Task: estimate the r2SCAN meta-GGA result for InNbO3 in P4mm, No. 99 (remark: doubtful: it relaxed to a cell whose proportions differ from the given one's by over 8%).
Answer: mean atomic volume 15.6 Å3/atom

Q: What does r2SCAN meta-GGA give for MgHgZn2Te4 in P3m1, No. 156 (biaxially strained by -1% in the (0001) plane)?
A: The mean atomic volume is 31.1 Å3/atom.

Task: estimate the PET-OMat-S+D3(BJ) (machine-learned potential) result for Ga3PAs2 in I-4m2, No. 119.
Answer: mean atomic volume 22.0 Å3/atom

Q: What does r2SCAN meta-GGA give for In7NSb6 in R3m?
A: The mean atomic volume is 32.4 Å3/atom.

Task: estimate the HSE06 hybrid DFT result for Mo6B3C in Amm2, No. 38.
Answer: mean atomic volume 11.0 Å3/atom

Q: What does MACE-MPA-0 (machine-learned potential) give for GaBiO4 in Cmmm, No. 65?
A: The mean atomic volume is 12.4 Å3/atom.

Task: estimate the r2SCAN meta-GGA result for CdAs2 in I4122, No. 98.
Answer: mean atomic volume 25.4 Å3/atom

Q: What does TPSS give for CaSn2Se3 in P-3m1?
A: The mean atomic volume is 27.5 Å3/atom.

Q: What does DFT (PBEsol) give for NbAu in Pmma, No. 51?
A: The mean atomic volume is 16.9 Å3/atom.

Q: What does SevenNet-l3i5 (machine-learned potential) give for CdBeZn2O4 in I-42m?
A: The mean atomic volume is 11.6 Å3/atom.

Q: What does DFT-LDA give for WCu4 in I4/mmm, No. 139?
A: The mean atomic volume is 11.9 Å3/atom.

Q: What does DFT (PBEsol) give for HgAlTeI in P3m1 (remark: doubtful: it relaxed to a cell whose proportions differ from the given one's by over 8%)?
A: The mean atomic volume is 34.8 Å3/atom.

Task: estimate the HISS result for WNbMo4 in P-3m1, No. 164.
Answer: mean atomic volume 15.8 Å3/atom

Q: What does TM give for WNb6Pd in I4/mmm, No. 139?
A: The mean atomic volume is 17.2 Å3/atom.

Task: estimate the PET-MAD-S 1.6+D3(BJ) (machine-learned potential) result for InAl4As4Bi in R3m.
Answer: mean atomic volume 25.3 Å3/atom

Q: What does SevenNet-l3i5+D3(BJ) (machine-learned potential) give for SbScS2Te in Cm, No. 8?
A: The mean atomic volume is 24.6 Å3/atom.

Task: estimate the r2SCAN meta-GGA result for ZnSe in P42/mnm.
Answer: mean atomic volume 23.9 Å3/atom
Experimentally, ZnSe (F-43m) has a volume of 22.55 Å³/atom (diffraction).

Q: What does PET-MAD-S 1.6 (machine-learned potential) give for WAl in P4/nmm, No. 129?
A: The mean atomic volume is 15.4 Å3/atom.

Q: What does GFN1-xTB (tight binding) give for B5N3As2 in Imm2, No. 44?
A: The mean atomic volume is 8.6 Å3/atom.

Task: estimate the HSE06 hybrid DFT result for TiNb2Si2C5 in P3m1, No. 156.
Answer: mean atomic volume 12.3 Å3/atom

Task: estimate the HSE06 hybrid DFT result for ZrTaIr2 in Pm.
Answer: mean atomic volume 17.1 Å3/atom

Q: What does DFT-LDA give for SnSi4C in Imm2, No. 44 (under 4 GPa pressure)?
A: The mean atomic volume is 17.4 Å3/atom.

Task: estimate the DFT (PBEsol) result for LiScPb2O6 in R3, No. 146 (uniaxially strained by -0.8% along [11-20]).
Answer: mean atomic volume 12.5 Å3/atom

Q: What does optPBE-vdW give for zinc-blende AlP in F-43m, No. 216 (biaxially strained by -1.5% in the (111) plane)?
A: The mean atomic volume is 20.5 Å3/atom.

Task: estimate the r2SCAN meta-GGA result for Ti2TaRe3 in P3m1, No. 156.
Answer: mean atomic volume 15.4 Å3/atom

Task: estimate the r2SCAN meta-GGA result for Rb2LiBi in Cmcm.
Answer: mean atomic volume 41.6 Å3/atom

Task: estimate the PET-OMat-S+D3(BJ) (machine-learned potential) result for Hg5S2Te3 in Imm2.
Answer: mean atomic volume 31.1 Å3/atom

Task: estimate the HSE12s+SOC result for AgIr7 in P4/mmm, No. 123 (biaxially strained by -1% in the (110) plane).
Answer: mean atomic volume 14.2 Å3/atom

Q: What does r2SCAN meta-GGA give for NbRh2Zn in Fm-3m, No. 225?
A: The mean atomic volume is 14.6 Å3/atom.

Q: What does r2SCAN meta-GGA give for SiO2 in P21/c, No. 14?
A: The mean atomic volume is 14.3 Å3/atom.
In experiments on SiO2 (P3221), the volume is 12.58 Å³/atom (298 K, diffraction).

Q: What does r2SCAN meta-GGA give for c-BN (biaxially strained by +1% in the (111) plane)?
A: The mean atomic volume is 6.0 Å3/atom.
Experimentally, unstrained BN (F-43m) has a volume of 5.91 Å³/atom (diffraction).

Q: What does DFT-LDA give for Ga2Se2Te in I41md, No. 109 (uniaxially strained by +1% along [001])?
A: The mean atomic volume is 27.6 Å3/atom.
As measured, unstrained Ga2Se2Te (I41md) has a volume of 28.26 Å³/atom (diffraction).